Calculated properties

B₃P₂As (space group #8) by r2SCAN => mean B-site bond distance (CN = 4) 1.999 Å
CoCu3 (space group R-3m) by MACE-MPA-0 (machine-learned potential) => bulk modulus K 139 GPa
YCI, sheet by PBEsol => DOS within ~0.2 eV of EF 0.273 states/eV per atom
MnFeCo (space group #107) by MEAM (force field) => mean atomic volume 11.7 A^3/atom
AlB5N3P3 (space group Amm2), at 3 GPa by PBE+D3(BJ) => a-axis lattice constant 5.971 Å, b-axis lattice constant 2.774 Å, length of lattice vector c 16.08 Å, crystal density 2.693 g/cm3, mean distance to the closest neighbouring atom 1.611 Å, shortest bond length from P to its first coordination sphere 1.754 Å
CuH₂AsO₄ (space group #33), [010] axis strained uniaxially by -0.5% by PBE => a-axis lattice constant 7.165 Å, b-axis lattice constant 8.147 Å, length of lattice vector c 7.097 Å, crystal density 3.278 g/cm3, mean distance to the closest neighbouring atom 1.376 Å, shortest bond length from O to its first coordination sphere 1.003 Å
CdIn₂SiO₆ (space group #187), constrained to the CdIn₂GeO₆ lattice by LDA => calculated band-gap energy 0.00 eV
Pt₃Cu₃Al₂ (space group #166) by PBE => E_f -0.42 eV atom⁻¹
SnGeSeTe (space group #6) by r²SCAN+rVV10 => E_f -0.22 eV atom⁻¹
NbWS₃Te (space group #156), constrained to the NbVS₃Te lattice by LDA => DOS within ~0.2 eV of EF 0.446 states/eV per atom
WGeSi (space group #107), [110] axis strained uniaxially by -1.2% by PBE => average strain perpendicular to the loading direction 0.181 %
W2MoS9 (space group Cmmm) by PBEsol => crystal density 3.817 g/cm3, mean distance to the closest neighbouring atom 2.320 Å, a-axis lattice constant 9.033 Å, b-axis lattice constant 15.63 Å, length of lattice vector c 4.635 Å, mean S-site bond distance (CN = 2) 2.324 Å
YFe₃ (space group #166), [0001] axis strained uniaxially by +1.5% by LDA (remark: doubtful: the result may owe much to the strain of another method's geometry) => magnetic moment per atom 1.47 Bohr magnetons per atom; vs observed: YFe3 (R-3m): net moment = 1.33 μB/atom (at 2 K, by SQUID magnetometry, on a polycrystal)
Sr₂ZrSnO₆ (space group #83) by PBE => crystal density 5.698 g/cm3, mean distance to the closest neighbouring atom 2.199 Å, a-axis lattice constant 5.780 Å, length of lattice vector c 4.198 Å, mean Zr-site bond distance (CN = 6) 2.095 Å
Mg₆As₃Bi (space group #166), +1.5% isotropic strain within the (0001) plane by PBEsol => lattice strain perpendicular to the (0001) planes -2.311 %
La (space group #229) by LAK => DOS within ~0.2 eV of EF 2.699 states/eV per atom, average Fermi velocity 2.850 10⁵ m/s
VTaSe4 (space group P-6m2), -3% biaxial strain in the (0001) plane by PBE+D3(BJ) => DOS within ~0.2 eV of EF 0.637 states/eV per atom, spin polarisation of the electronic states near the Fermi level -11.09 %, maximum local spin moment 0.845 Bohr magnetons, total energy per atom referenced to zero strain 23.94 meV/atom, average in-plane stress (σxx + σyy)/2 (tensile > 0) -6.392 GPa
rutile GeO₂ (space group #136), at 2.5 GPa by GW (G₀W₀@PBEsol) => calculated band-gap energy 3.87 eV; vs observed: GeO2 (rutile, P42/mnm) at ambient pressure: band gap = 4.68 eV (10 K, optical absorption)
AgFeF4 (space group Cmmm), -1.5% uniaxial strain along [100] by PBE+rVV10L+U => magnetic moment per atom 0.00 Bohr magnetons per atom
Sn4S3Se2Te3 (space group Pm), -2.4% uniaxial strain along [010] by PBE+D3(BJ) => mean atomic volume 26.3 A^3/atom
KNbS₂ (space group #194) by PBEsol => a-axis lattice constant 3.419 Å, length of lattice vector c 15.43 Å, crystal density 4.170 g/cm3, mean distance to the closest neighbouring atom 2.635 Å; vs observed: a = 3.345, c = 16.22 Å (diffraction)
MgNiFe4O8 (space group R3m) by r2SCAN => a-axis lattice constant 5.971 Å, length of lattice vector c 14.50 Å, crystal density 4.834 g/cm3, mean distance to the closest neighbouring atom 1.954 Å, shortest bond length from O to its first coordination sphere 1.911 Å, longest O–neighbour distance in the first coordination sphere 2.080 Å
geikielite (MgTiO₃) by rev-vdW-DF2 (remark: doubtful) => direction-averaged hole mass mh (harmonic mean) 2.333 mₑ
InAlN2 (space group P3m1), +2% biaxial strain in the (0001) plane by HSEsol => calculated band-gap energy 1.92 eV; vs observed: Al0.5In0.5N (alloy, wurtzite, P63mc): optical gap = 2.56 eV (film, sputtered on sapphire, degenerate n-type 10^20-10^21 cm-3, Burstein-Moss shifted)
SnWO5 (space group Cc) by PBEsol => E_f -1.87 eV atom⁻¹
GaNi₂Al (space group #225) by PBEsol => mean atomic volume 11.8 A^3/atom
BaSrNbPbO₆ (space group #47) by LDA => DOS within ~0.2 eV of EF 0.061 states/eV per atom
cubic Laves phase CaPt₂ by r2SCAN => DOS within ~0.2 eV of EF 0.653 states/eV per atom, shear modulus (VRH average) 63.38 GPa, Young's modulus (Voigt–Reuss–Hill average) 166.4 GPa, stiffness matrix element C11 214.8 GPa, stiffness matrix element C12 115.1 GPa, stiffness matrix element C44 74.46 GPa
MgCdSn2O6 (space group R3), +1.5% biaxial strain in the (10-10) plane by PBEsol+D3 => average electron effective mass 0.21 mₑ
2H-NbS₂ by r²SCAN+D3(BJ) => crystal density 4.437 g/cm3, mean distance to the closest neighbouring atom 2.472 Å, a-axis lattice constant 3.334 Å, length of lattice vector c 12.21 Å, mean S-site bond distance (CN = 3) 2.472 Å; vs observed: density = 4.41 g/cm³ (hexagonal), a = 3.33, c = 11.95 Å (X-ray diffraction)
SrCa₂Fe₆As₆ (space group #12) by PBE => a-axis lattice constant 15.60 Å, b-axis lattice constant 5.637 Å, length of lattice vector c 6.073 Å, ∠(a, c) of the conventional cell 106.0 deg
Al₂AsSb (space group #160), -0.5% isotropic strain within the (0001) plane by HSE06@PBE => calculated direct band gap 1.109 eV